* K2 Ni3 S4 [Fddd]: r2SCAN+rVV10 theoretical Eg^dir 1.07 eV
* c-zirconium(IV) oxide: hybrid DFT (HSE06) theoretical Eg^dir 5.43 eV, D_calc 6.28 g cm⁻³, ΔE vs. competing phases 58 meV atom⁻¹; vs measured: density 5.89 g/cm³ (cubic, single crystal, synthetic gem cubic zirconia); ZrO2 (monoclinic, P21/c): smallest direct gap 5.3 eV (electron energy loss spectroscopy)
* CoF₃ (cobaltic fluoride) [Ibam]: r2SCANh theoretical Eg^dir 2.88 eV, D_calc 3.66 g cm⁻³; vs measured: CoF3 (phase not stated): density 3.88 g/cm³ (hexagonal crystals)
* La2 O11 Ti4 [C2/m]: hybrid DFT (HSE06) theoretical Eg^dir 3.84 eV
* La2NiRhO6 [P21/c]: hybrid DFT (HSE06) theoretical Eg^dir 1.69 eV, D_calc 7.29 g cm⁻³
* KBrF₄ (potassium tetrafluoridobromate(III)) [I4/mcm]: hybrid DFT (HSE06) theoretical Eg^dir 5.14 eV
* Mg3 Nb6 O11 [P3̄m1]: DFT (PBE) theoretical Eg^dir 0.74 eV
* Cu1 In5 Te8 [P4̄2m]: hybrid DFT (HSE06) theoretical Eg^dir 1.09 eV; vs measured: Cu1 In5 Te8 (alloy, I-42m): band gap 0.94 eV (UV-vis absorption)
* Au2 Ba1 S4 Sn1 [I222]: HSEsol theoretical Eg^dir 1.90 eV, theoretical Eg^SOC 1.47 eV, D_calc 6.27 g cm⁻³, ΔE vs. competing phases 18 meV atom⁻¹; vs measured: Au2 Ba1 S4 Sn1 (orthorhombic, C2221): density 6.34 g/cm³ (calculated from lattice parameters)
* Br2 Cs1 Cu2 I1 [Cmcm]: hybrid DFT (HSE06) theoretical Eg^dir 3.27 eV
* Cs2 O6 Po1 Te1 [Fm3̄m]: r2SCAN+rVV10 theoretical Eg^dir 1.46 eV
* Hg1 Sc2 Se4 [P2/m]: hybrid DFT (HSE06) theoretical Eg^dir 1.41 eV